{"compound": "δ′-Ti₂N", "method": "PBE", "remark": "doubtful: it includes the strain energy of another functional's geometry", "formation energy from the elements [eV per atom]": -1.30, "lab value": "Ti2N (P42/mnm): formation enthalpy = -397.4 kJ/mol (handbook value quoted as experimental)"}
{"compound": "PtAl2", "space_group": "I4/mcm", "method": "PBEsol", "remark": "doubtful: it includes the strain energy of another functional's geometry", "formation energy from the elements [eV per atom]": -0.70, "lab value": "PtAl2 (Fm-3m): formation enthalpy = -252 kJ/mol (quoted from the de Boer and Pretorius compilations)"}
{"compound": "Ni2TlS2", "space_group": "I4/mmm", "method": "LDA", "remark": "doubtful: it includes the strain energy of another functional's geometry", "formation energy from the elements [eV per atom]": -0.44}
{"compound": "Nb₅TeSeS₂", "space_group": "Cm", "method": "PET-OMat-S (machine-learned potential)", "formation energy from the elements [eV per atom]": -0.70}
{"compound": "InI", "space_group": "Cmcm", "method": "MACE-MPA-0 (machine-learned potential)", "formation energy from the elements [eV per atom]": -0.60, "lab value": "formation enthalpy = -116.3 kJ/mol (298 K)"}
{"compound": "AlGaCoRu", "space_group": "P4mm", "method": "PBE", "formation energy from the elements [eV per atom]": -0.45}
{"compound": "HfZrBr8", "space_group": "P2", "method": "PET-MAD-S 1.6+D3(BJ) (machine-learned potential)", "formation energy from the elements [eV per atom]": -1.81}
{"compound": "Na₂S₃", "space_group": "Cmc2₁", "method": "PBEsol", "formation energy from the elements [eV per atom]": -0.70, "lab value": "Na2S3 (phase not stated): formation enthalpy = -103.4 kcal/mol, or -0.8968 eV/atom (298 K)"}